* HgCd3SeS3 (space group Amm2): DFT (PBEsol) bulk modulus 59 GPa
* K2CsAt3 (space group P-3m1): PET-MAD-S 1.6+D3(BJ) (machine-learned potential) bulk modulus 11 GPa
* Ca3PClBr2 (space group P4/mmm): DFT (PBEsol) bulk modulus 41 GPa
* Sr-Pd-In-Ga compound SrPdIn3Ga (space group Cm): PET-OMat-S (machine-learned potential) bulk modulus 50 GPa
* Si13C (space group Imm2): DFT (PBEsol) bulk modulus 99 GPa
* AlNbO4 (space group C2/c): DFT (PBEsol) bulk modulus 231 GPa
* silver gold sulfide (AgAuS2) (space group P21/c): DFT (PBEsol) bulk modulus 43 GPa
* rock-salt YTe: HSE06 hybrid DFT bulk modulus 67 GPa; vs expt.: bulk modulus 67 GPa (powder, high-pressure energy-dispersive XRD)
* Be2CuGaS4 (space group I-42m): PET-MAD-S 1.6+D3(BJ) (machine-learned potential) bulk modulus 92 GPa
* Pt3PdNi4 (space group P4mm): PET-OMat-S (machine-learned potential) bulk modulus 205 GPa
* CrGaInScO6 (space group R3): DFT (PBEsol) bulk modulus 198 GPa
* potassium sodium gallium telluride (K2NaGa3Te6) (space group C2/m): PET-MAD-S 1.6 (machine-learned potential) bulk modulus 31 GPa
* Zn4P2BrCl (space group I-4): DFT (PBEsol) bulk modulus 49 GPa
* AuV4SiC2 (space group P-6m2): DFT (PBEsol) bulk modulus 216 GPa
* Sr-Pd-Au compound SrPd2Au4 (space group I4/mmm): PET-OMat-S (machine-learned potential) bulk modulus 102 GPa
* Ti3Zn2O (space group P4132): HSE06 hybrid DFT bulk modulus 154 GPa
* In6P4SbAs (space group C222): DFT-LDA bulk modulus 63 GPa
* Y-Sc-Pd compound YScPd2 (space group Fm-3m): DFT (PBEsol) bulk modulus 110 GPa
* potassium lithium magnesium oxide (KLiMgO2) (space group C2/m): DFT (PBEsol) bulk modulus 59 GPa
* A15 V3Pt (space group Pm-3n): MACE-MPA-0 (machine-learned potential) bulk modulus 198 GPa
* niobium vanadium carbide (NbVC) (space group Pnma): SevenNet-l3i5 (machine-learned potential) bulk modulus 192 GPa
* palladium platinum germanide (PdPt3Ge2) (space group Pmc21): MACE-MPA-0 (machine-learned potential) (remark: doubtful: it relaxed to a cell whose proportions differ from the given one's by over 8%) bulk modulus 164 GPa
* W3MoGe2Si6 (space group C2/m): SevenNet-0 (machine-learned potential) bulk modulus 196 GPa
* Cr2GaC (space group R-3m): DFT (PBEsol) bulk modulus 186 GPa; vs expt.: Cr2GaC (MAX phase, P63/mmc): bulk modulus 188 GPa